Calculated properties

C1 Cu2 Ru2 Y1 in P4/mmm, tetragonal was studied in DFT-HSE06, where its mean atomic volume equals 14.4 Å³ per atom.
Within DFT-PBEsol, TiO in P-62m is found to have an out-of-plane (c-axis) ρλ product of 49.48 10⁻¹⁶ Ω m².
Within DFT-PBEsol, Al1 Ba1 Cu1 Zn1 in R3m, rhombohedral is found to have an electron-phonon resistivity at 300 K of 28.2 μΩ·cm.
When Cu2HgGeS4 (I-42m) is measured, the volume is 19.84 Å³/atom (diffraction). Within vdW-DF-C09, stannite Cu2HgGeS4 in I-42m is found to have a mean atomic volume of 20.0 Å³ per atom.
Within DFT-HSE06, Ag2Au3Zn in P4/mmm (on the lattice of Ag2Pd3Zn) is found to have a density of states within about 0.2 eV of the Fermi energy of 0.244 states/eV per atom.
Within DFT-PBEsol, Cd1 Mg4 S1 Se4 in I$\bar{4}$m2, tetragonal is found to have a heat of formation of -1.12 eV atom⁻¹.
Ag6 N2 O6 S1 Se1 in R3, rhombohedral was studied in DFT-PBEsol, where its mean atomic volume equals 14.4 Å³ per atom.
Ag2 C1 Cs2 Si3 in Pmm2, orthorhombic was studied in DFT-r2SCAN, where its CBM effective mass equals 0.47 m_0.
As2 Ga3 In2 P3 in R3m, rhombohedral ((11$\bar{2}$0) plane strained biaxially by +1%) was studied in MACE-MPA-0+D3(BJ) (machine-learned potential), where its mean atomic volume equals 23.8 Å³ per atom.
In the lab, AuIn2 (Fm-3m) shows a volume of 22.91 Å³/atom (diffraction). fluorite-type AuIn$_2$ was studied in DFT-PBEsol, where its mean atomic volume equals 23.4 Å³ per atom.
Within DFT-r2SCAN, Fe1 Ir1 Rh1 W1 in I$\bar{4}$m2, tetragonal is found to have a heat of formation of -0.22 eV atom⁻¹.
Si2 Ti1 Zr1 in Pmc2$_1$, orthorhombic was studied in SevenNet-l3i5 (machine-learned potential), where its lowest Γ-point phonon frequency excluding acoustic modes (imaginary reported as negative) equals 134.5 cm⁻¹.
As4 Cd2 Si1 Sn1 in I$\bar{4}$, tetragonal was studied in DFT-r2SCAN, where its shear sound speed (polycrystalline) equals 2.355 km s⁻¹ and its θ$_D$ from the mean sound velocity equals 263.7 K.
Within DFT (LDA), Al1 S4 W1 in Cmmm, orthorhombic is found to have a density of states within about 0.2 eV of the Fermi energy of 0.584 states/eV per atom.
Au2 Ga2 Gd1 Sr1 in P$\bar{3}$m1, trigonal was studied in DFT-HSE06, where its heat of formation equals -0.75 eV atom⁻¹.
Within PET-MAD-S 1.6 (machine-learned potential), Mo1 Ru1 Ta1 V1 in P4mm, tetragonal (biaxially strained by +1.5% in the (100) plane, cell otherwise fixed) is found to have a lowest Γ-point phonon frequency excluding acoustic modes (imaginary reported as negative) of 119.1 cm⁻¹.
CsK2Br3 in I4/mmm was studied in DFT-r2SCAN, where its lowest Γ-point phonon frequency excluding acoustic modes (imaginary reported as negative) equals 25.27 cm⁻¹, its one-third of the trace of the high-frequency dielectric tensor equals 2.435, its n$_{avg}$ (long-wavelength limit, mean over directions) equals 1.560 and its optical birefringence (extraordinary minus ordinary) equals -0.002.
Within mBEEF, Ag5 Pt1 in Cmmm, orthorhombic is found to have a mean atomic volume of 16.8 Å³ per atom.
Al3B2As5 in Imm2 (-1.5% biaxial strain in the (100) plane) was studied in DFT-r2SCAN (remark: without LO-TO splitting), where its maximum zone-center phonon frequency (no LO-TO splitting) equals 626 cm⁻¹.
I1 K2 Na1 O1 in P4/mmm, tetragonal was studied in SevenNet-l3i5 (machine-learned potential) (remark: without LO-TO splitting), where its maximum zone-center phonon frequency (no LO-TO splitting) equals 299 cm⁻¹.
Within rVV10, F3 O1 W1 in Cmcm, orthorhombic is found to have a mean atomic volume of 12.9 Å³ per atom.
Within EAM (force field), Ag1 Al2 Au1 Ti2 in P$\bar{6}$m2, hexagonal is found to have a mean atomic volume of 17.9 Å³ per atom.
MgO$_2$ (magnesium dioxide) in Pa$\bar{3}$, cubic was studied in DFT-r2SCAN, where its mean atomic volume equals 9.4 Å³ per atom.
δ-titanium(III) nitride ((111) plane strained biaxially by -2%) was studied in PET-MAD-S 1.6 (machine-learned potential) (remark: without LO-TO splitting), where its maximum zone-center phonon frequency (no LO-TO splitting) equals 560 cm⁻¹.
Ga1 N4 Sc2 Y1 in C2/m, monoclinic was studied in PET-OMat-S (machine-learned potential), where its G$_{VRH}$ equals 103.0 GPa, its Young's modulus (Voigt–Reuss–Hill average) equals 258.2 GPa, its Poisson's ratio (Voigt–Reuss–Hill average) equals 0.253, its polycrystalline P-wave velocity equals 7.699 km s⁻¹, its shear sound speed (polycrystalline) equals 4.427 km s⁻¹ and its θ$_D$ from the mean sound velocity equals 638.9 K.
Ca1 Ge1 Ni1 in P4/nmm, tetragonal was studied in DFT-PBEsol, where its mean atomic volume equals 18.7 Å³ per atom.
Within DFT-HSE06, Al1 C2 In1 La6 in Fm$\bar{3}$m, cubic is found to have a heat of formation of -0.35 eV atom⁻¹.
Within PET-OMat-S (machine-learned potential), BeOsGe in I4mm (remark: without LO-TO splitting) is found to have a maximum zone-center phonon frequency (no LO-TO splitting) of 456 cm⁻¹.
Mo3 S6 Te2 Zr1 in P3m1, trigonal was studied in DFT-PBEsol, where its density of states within about 0.4 eV of the Fermi energy equals 0.225 states/eV per atom and its highest spin moment of any atom equals 0.000 μ_B.
Within DFT-PBEsol, ZrPtPd2 in Cmcm is found to have an a of 5.604 angstrom, a lattice parameter b of 9.756 angstrom, a lattice parameter c of 4.613 angstrom, a theoretical density of 13.15 g/cm3 and a mean NN distance of 2.776 angstrom.
Al1 Fe1 Mn2 in P4/mmm, tetragonal was studied in AM05, where its density of states within about 0.2 eV of the Fermi energy equals 0.837 states/eV per atom, its mean Fermi speed equals 2.472 10⁵ m/s, its spin polarization around the Fermi energy equals 5.75 % and its highest spin moment of any atom equals 1.803 μ_B.
Within TASK, BeZnTe2 in R3m is found to have a calculated bandgap energy of 2.89 eV.